Calculated properties

Within r2SCAN+rVV10, triclinic Ag2Mo2O7 ((100) in-plane biaxial strain of +2%, no out-of-plane cell relaxation) is found to have an energy relative to the unstrained structure of 4.852 meV per atom and a mean in-plane stress σ∥ (positive = tensile) of 2.827 GPa.
Within TASK, β-acetonitrile (C2H3N) (Cmc21) (at 4 GPa) is found to have a me* of 1.02 m0.
Within v2-sregTM, HfSe (P63/mmc) (on the lattice of TiSe) is found to have a DOS within ~0.2 eV of EF of 0.322 states/eV per atom and an average Fermi velocity of 4.707 10⁵ m/s.
Ti4CrMoNi2 (P4/mmm) was studied in DFT-PBEsol, where its lowest zone-centre optic mode frequency (negative when imaginary) equals 106.2 cm⁻¹.
Within DFT-r2SCAN, Al2CLa2Mn2 (C2/m) is found to have a theoretical density of 5.153 g/cm3, an avg. NN distance rNN of 2.367 Å, an a-axis length of 11.62 Å, a unit-cell parameter b of 4.276 Å, a lattice parameter c of 7.545 Å and a β (conventional cell) of 128.7 deg.
In experiments on Mn2N (orthorhombic, Pbcn), the ordered moment is 1.6 μB (for Mn, 120 K). Mn2N (Pnnm) was studied in optB86b-vdW+SOC, where its DOS within ~0.2 eV of EF equals 0.723 states/eV per atom, its largest single-site spin moment (m_max) equals 2.103 μB and its highest atom-resolved orbital moment mL in absolute value equals 0.012 μB.
Within PET-OMAD-S (machine-learned potential), As3Nb4Sb3Ta2 (Cm) (remark: without LO-TO splitting) is found to have a top zone-centre optical mode of 269 cm⁻¹.
An atomically thin sheet of Sb3ScSe4Te2 (+3% in-plane uniaxial strain perpendicular to the shortest lattice vector) was studied in LAK (remark: doubtful), where its E_vac − E_CBM equals 4.60 eV.
Within TM, MoWIr4Ga2 (P4/mmm) is found to have a DOS within ~0.2 eV of EF of 0.366 states/eV per atom.
Within EAM (force field), MoTa6W5 (Immm) (remark: without LO-TO splitting) is found to have a top zone-centre optical mode of 216 cm⁻¹.
Within PBEsol+DMFT, InMn2Pd (F-43m) is found to have a max. long-lived d moment (PM state) of 3.751 μB and a maximum equal-time d-shell moment of 3.866 μB.
Within MACE-MPA-0 (machine-learned potential), BIn3P4 (Amm2) is found to have an atomic volume of 22.5 Å3/atom.
Within DD-PBE0, C10H10Cl4N2Pt (C2/m) (at 1.5 GPa) is found to have a theoretical direct gap Eg,dir of 2.972 eV.
tetragonal CdCu2GeSe4 was studied in rSCAN (remark: doubtful: it includes the strain energy of another functional's geometry), where its formation energy from the elements equals -0.42 eV atom⁻¹.
Br4OTe (I4/m) was studied in DFT (LDA) (remark: doubtful: the gap is so narrow that the bands may be crossed or inverted), where its theoretical direct gap Eg,dir equals 0.183 eV.
Experimentally, ScSb (Fm-3m) has a volume of 25.05 Å³/atom (diffraction). Within DFT (LDA), ScSb (P63/mmc) (started as wurtzite) is found to have an atomic volume of 29.3 Å3/atom.
Within DFT-PBEsol, Ti3Re4Si (Pmmm) is found to have an atomic volume of 14.3 Å3/atom.
Cl6Cs2NaSc double perovskite (+2% isotropic strain within the (001) plane) was studied in rSCAN, where its energy relative to the unstrained structure equals 2.128 meV per atom and its mean in-plane stress σ∥ (positive = tensile) equals 0.924 GPa.
Within DFT-PBEsol, ordered Mg0.2Hg0.4Zn0.4Se (R3m) (keeping the CdHg2Zn2Se5 lattice) is found to have a theoretical energy band gap of 0.00 eV.
Experiment gives Se2Si (phase not stated) a band gap of 2.4 eV. Within PBE0, Se2Si (P21/c) is found to have a theoretical energy band gap of 4.19 eV.
Within DFT-r2SCAN, MgP2Pb (I-42d) (+2.4% strain along the [001] axis, no transverse cell relaxation) is found to have a directionally averaged hole effective mass (harmonic mean) of 0.201 m0, a median energy of optical transitions of 2.938 eV, an energy relative to the unstrained structure of 3.542 meV per atom and a stress along the uniaxial loading direction (positive for tension) of 1.810 GPa.
Within SCAN, LiMgNaSe4Zr (P2/m) (uniaxial strain ∥ [100]: -1%) is found to have a directionally averaged hole effective mass (harmonic mean) of 0.477 m0.
Within DFT-PBEsol, CdPb3Se2Te2 (R3m) (keeping the MgPb3Se2Te2 lattice) (remark: doubtful) is found to have a me* of 0.19 m0.
Within DFT-r2SCAN, Pb2CaNP (P4/mmm) (on the lattice of Pb2CaNAs) is found to have a theoretical energy band gap of 0.00 eV.